Y3In3AlGaN8 (Cm) (-1.2% uniaxial strain along [001]) was studied in LDA, where its lattice parameter a equals 21.09 angstrom, its lattice constant b equals 3.272 angstrom, its c-axis length equals 5.584 angstrom, its calculated density equals 7.094 g/cm³, its mean nearest-neighbour distance equals 2.221 angstrom and its min. Al–1NN distance equals 2.035 angstrom.

C1 N1 Nb2 (R3̄m) (+2.4% biaxial strain in the (0001) plane) was studied in LDA, where its lattice parameter a equals 3.184 angstrom, its c-axis length equals 29.74 angstrom, its calculated density equals 8.084 g/cm³, its mean nearest-neighbour distance equals 2.207 angstrom, its min. Nb–1NN distance equals 2.197 angstrom and its maximum first-shell bond length around niobium equals 2.234 angstrom.

Within GGA-PBE, C1 Ga3 Ni9 (P4/mmm) is found to have a lattice parameter a of 3.723 angstrom, a c-axis length of 10.61 angstrom, a calculated density of 8.468 g/cm³, a mean nearest-neighbour distance of 2.248 angstrom, a min. Ni–1NN distance of 1.860 angstrom and a maximum first-shell bond length around nickel of 2.632 angstrom.

Se5 Ta1 V1 (I4mm) (at 0.5 GPa) was studied in GGA-PBEsol, where its lattice parameter a equals 6.568 angstrom, its c-axis length equals 11.62 angstrom, its calculated density equals 4.154 g/cm³, its mean nearest-neighbour distance equals 2.324 angstrom, its min. Ta–1NN distance equals 2.352 angstrom and its maximum first-shell bond length around tantalum equals 2.450 angstrom.

rock-salt silver(I) bromide (at 2 GPa) was studied in r²SCAN, where its lattice parameter a equals 5.708 angstrom, its calculated density equals 6.708 g/cm³, its mean nearest-neighbour distance equals 2.854 angstrom, its min. Ag–1NN distance equals 2.854 angstrom, its maximum first-shell bond length around silver equals 2.854 angstrom and its volume strain ε_V equals -3.881 %. As measured, AgBr (fcc, Fm-3m) at ambient pressure has a = 5.77 Å. As measured, AgBr (rock-salt, Fm-3m) at ambient pressure has a density of 6.473 g/cm³.

Ba1 Ca1 O6 Ti2 (Pmm2) (+3% uniaxial strain along [010]) was studied in r²SCAN, where its lattice parameter a equals 3.892 angstrom, its lattice constant b equals 8.037 angstrom, its c-axis length equals 3.973 angstrom, its calculated density equals 4.933 g/cm³, its mean nearest-neighbour distance equals 2.057 angstrom and its min. O–1NN distance equals 1.841 angstrom.

Within GGA-PBEsol, SnGe3Si2N8 (Pm) is found to have a lattice parameter a of 7.908 angstrom, a lattice constant b of 3.073 angstrom, a c-axis length of 8.036 angstrom, a calculated density of 4.895 g/cm³, a mean nearest-neighbour distance of 1.799 angstrom and a conventional unit-cell parameter β of 118.7 degrees.

Within GGA-PBEsol, wurtzite manganese mononitride (+1% biaxial strain in the (0001) plane) is found to have a lattice parameter a of 2.943 angstrom, a c-axis length of 5.115 angstrom, a calculated density of 5.970 g/cm³, a mean nearest-neighbour distance of 1.831 angstrom, a min. Mn–1NN distance of 1.831 angstrom and a maximum first-shell bond length around manganese of 1.848 angstrom.

Cu2 Fe1 Si1 Te4 (Fmm2) (+0.8% biaxial strain in the (001) plane) was studied in GGA-PBEsol, where its lattice parameter a equals 8.376 angstrom, its lattice constant b equals 8.401 angstrom, its c-axis length equals 11.60 angstrom, its calculated density equals 5.871 g/cm³, its mean nearest-neighbour distance equals 2.540 angstrom and its min. Cu–1NN distance equals 2.530 angstrom.

MgZn2Te3 (P3m1) (at 2 GPa) was studied in GGA-PBE, where its lattice parameter a equals 4.371 angstrom, its c-axis length equals 10.79 angstrom, its calculated density equals 5.005 g/cm³, its mean nearest-neighbour distance equals 2.659 angstrom and its ⟨d_NN⟩ (Te site, 4-fold coordination) equals 2.684 angstrom.

Ge1 Si11 (Pmm2) was studied in GGA-PBE, where its lattice parameter a equals 3.889 angstrom, its lattice constant b equals 11.67 angstrom, its c-axis length equals 5.490 angstrom, its calculated density equals 2.542 g/cm³ and its mean nearest-neighbour distance equals 2.374 angstrom.

Cd1 Pb1 S2 (Cm) (-1.5% uniaxial strain along [001]) was studied in GGA-PBE, where its lattice parameter a equals 21.17 angstrom, its lattice constant b equals 4.090 angstrom, its c-axis length equals 6.942 angstrom, its calculated density equals 6.728 g/cm³, its mean nearest-neighbour distance equals 2.796 angstrom and its min. Pb–1NN distance equals 2.907 angstrom.

Within GGA-PBEsol, Au3PdCu4Sn4 (Amm2) (-2.25% uniaxial strain along [100]) is found to have a lattice parameter a of 5.553 angstrom, a lattice constant b of 5.683 angstrom, a c-axis length of 13.07 angstrom, a calculated density of 11.49 g/cm³, a mean nearest-neighbour distance of 2.656 angstrom and a min. Sn–1NN distance of 2.668 angstrom.

GeBi2SeTe3 (Imm2) (at 3 GPa) was studied in r²SCAN, where its lattice parameter a equals 5.966 angstrom, its lattice constant b equals 6.073 angstrom, its c-axis length equals 11.90 angstrom, its calculated density equals 7.337 g/cm³, its mean nearest-neighbour distance equals 2.811 angstrom and its ⟨d_NN⟩ (Bi site, 6-fold coordination) equals 3.045 angstrom.

Al5 As7 In2 (I4̄m2) was studied in GGA-PBEsol, where its lattice parameter a equals 4.099 angstrom, its c-axis length equals 40.52 angstrom, its calculated density equals 4.337 g/cm³, its mean nearest-neighbour distance equals 2.489 angstrom, its min. As–1NN distance equals 2.464 angstrom and its maximum first-shell bond length around arsenic equals 2.607 angstrom.

Within rev-vdW-DF2, Ge2InSbTe5 (P3m1) (+1% uniaxial strain along [11-20]) is found to have a lattice parameter a of 4.243 angstrom, a c-axis length of 17.16 angstrom, a calculated density of 6.290 g/cm³, a mean nearest-neighbour distance of 2.932 angstrom, a min. In–1NN distance of 2.931 angstrom and a maximum first-shell bond length around indium of 3.141 angstrom. Experimentally, unstrained Ge2InSbTe5 (trigonal, P-3m1) has a density of 6.4356 g/cm³ (X-ray density from lattice parameters).

Br1 Cl4 Na5 (R3̄m) (-2.4% biaxial strain in the (0001) plane) was studied in GGA-PBEsol, where its lattice parameter a equals 3.906 angstrom, its c-axis length equals 50.05 angstrom, its calculated density equals 2.536 g/cm³, its mean nearest-neighbour distance equals 2.795 angstrom, its min. Na–1NN distance equals 2.784 angstrom and its maximum first-shell bond length around sodium equals 2.892 angstrom.

GaAlAsSb (P3m1) (-1% biaxial strain in the (0001) plane) was studied in GGA-PBE, where its lattice parameter a equals 4.190 angstrom, its c-axis length equals 6.994 angstrom, its calculated density equals 4.581 g/cm³, its mean nearest-neighbour distance equals 2.540 angstrom, its min. Sb–1NN distance equals 2.625 angstrom and its maximum first-shell bond length around antimony equals 2.687 angstrom.

Within GGA-PBEsol, As2 Ca1 Mg2 (P3̄m1) (+0.8% biaxial strain in the (0001) plane) is found to have a lattice parameter a of 4.372 angstrom, a c-axis length of 7.006 angstrom, a calculated density of 3.415 g/cm³, a mean nearest-neighbour distance of 2.737 angstrom, a min. As–1NN distance of 2.656 angstrom and a maximum first-shell bond length around arsenic of 3.059 angstrom. Experimentally, unstrained As2 Ca1 Mg2 (Al2CaSi2 type, P-3m1) has a density of 3.4 g/cm³ (X-ray density). Experimentally, unstrained As2 Ca1 Mg2 (CaAl2Si2 type, trigonal, P-3m1) has a = 4.34, c = 7.13 Å (literature diffraction).

Within PBE+U, Co3 Hg1 Mn4 O12 (Im3̄) is found to have a lattice parameter a of 7.441 angstrom.

Within GGA-PBEsol, B1 Ga2 P3 (Imm2) (-3% biaxial strain in the (001) plane) is found to have a lattice parameter a of 3.481 angstrom, a lattice constant b of 10.53 angstrom, a c-axis length of 5.312 angstrom, a calculated density of 4.150 g/cm³, a mean nearest-neighbour distance of 2.080 angstrom and a min. Ga–1NN distance of 2.296 angstrom.

Ag2Ga (P-62m) (+0.5% biaxial strain in the (0001) plane) was studied in GGA-PBE, where its lattice parameter a equals 7.844 angstrom, its c-axis length equals 2.937 angstrom, its calculated density equals 9.085 g/cm³, its mean nearest-neighbour distance equals 2.773 angstrom, its min. Ga–1NN distance equals 2.731 angstrom and its maximum first-shell bond length around gallium equals 2.937 angstrom.

Hf1 N4 Ti3 (C2/m) (+4.5% biaxial strain in the (001) plane) was studied in r²SCAN, where its lattice parameter a equals 10.55 angstrom, its lattice constant b equals 3.193 angstrom, its c-axis length equals 5.180 angstrom, its calculated density equals 7.315 g/cm³, its mean nearest-neighbour distance equals 2.116 angstrom and its min. N–1NN distance equals 2.080 angstrom.

Within PBE+U, Au1 Cd1 Eu1 (Pnma) is found to have a lattice parameter a of 7.632 angstrom, a lattice constant b of 4.636 angstrom and a c-axis length of 8.922 angstrom. Experiment gives it a = 7.552, b = 4.506, c = 8.786 Å (diffraction, on the paper's own axes).

Within GGA-PBE, Hf1 Si4 Ti3 (Pm) (-3% biaxial strain in the (001) plane) is found to have a lattice parameter a of 4.927 angstrom, a lattice constant b of 3.570 angstrom, a c-axis length of 6.834 angstrom, a calculated density of 6.002 g/cm³, a mean nearest-neighbour distance of 2.463 angstrom and a min. Si–1NN distance of 2.365 angstrom.

Mo1 Ru3 (P6₃/mmc) (+3% biaxial strain in the (0001) plane) was studied in r²SCAN, where its lattice parameter a equals 5.624 angstrom, its c-axis length equals 4.240 angstrom, its calculated density equals 11.41 g/cm³, its mean nearest-neighbour distance equals 2.664 angstrom, its min. Ru–1NN distance equals 2.664 angstrom and its maximum first-shell bond length around ruthenium equals 2.829 angstrom.

Within r²SCAN, Al2 Cu5 Pt1 (R3̄m) (at 6 GPa) is found to have a lattice parameter a of 4.095 angstrom, a c-axis length of 20.11 angstrom, a calculated density of 9.667 g/cm³, a mean nearest-neighbour distance of 2.445 angstrom, a min. Al–1NN distance of 2.448 angstrom and a maximum first-shell bond length around aluminum of 2.943 angstrom.

Within GGA-PBE, B1 Ho1 Ni4 (P6/mmm) is found to have a lattice parameter a of 4.950 angstrom and a c-axis length of 6.939 angstrom. Experiment gives it a = 4.967 Å (298 K).

Within GGA-PBEsol, low cristobalite (silicon dioxide) is found to have a lattice parameter a of 5.047 angstrom, a c-axis length of 7.038 angstrom, a calculated density of 2.226 g/cm³, a mean nearest-neighbour distance of 1.620 angstrom and a minimum distance from Si to any other atom of 1.620 angstrom. In the lab, SiO2 (P41212) shows a = 4.978, c = 6.948 Å (single crystal, single-crystal X-ray diffraction) and a density of 2.26 g/cm³ (cristobalite, X-ray density, phase in fly ash sintered at 1200 C, X-ray diffraction).

Ga1 K2 Mn3 O8 (C2/m) was studied in PBE+U, where its lattice parameter a equals 10.86 angstrom, its lattice constant b equals 6.068 angstrom, its c-axis length equals 6.173 angstrom and its conventional unit-cell parameter β equals 116.3 degrees.

Within GGA-PBEsol, Ge1 Pt2 Si1 (Pmc2₁) (-2% biaxial strain in the (001) plane) is found to have a lattice parameter a of 3.580 angstrom, a lattice constant b of 5.902 angstrom, a c-axis length of 5.797 angstrom, a calculated density of 13.31 g/cm³, a mean nearest-neighbour distance of 2.440 angstrom and a min. Ge–1NN distance of 2.481 angstrom.

Ag1 Ge1 La3 S7 (P6₃) (-1% biaxial strain in the (0001) plane) was studied in r²SCAN, where its lattice parameter a equals 10.38 angstrom, its c-axis length equals 5.930 angstrom, its calculated density equals 4.928 g/cm³, its mean nearest-neighbour distance equals 2.464 angstrom, its min. Ag–1NN distance equals 2.442 angstrom and its maximum first-shell bond length around silver equals 2.442 angstrom. When unstrained Ag1 Ge1 La3 S7 (hexagonal, P63) is measured, a = 10.423 Å and the density is 4.966 g/cm³ (X-ray density).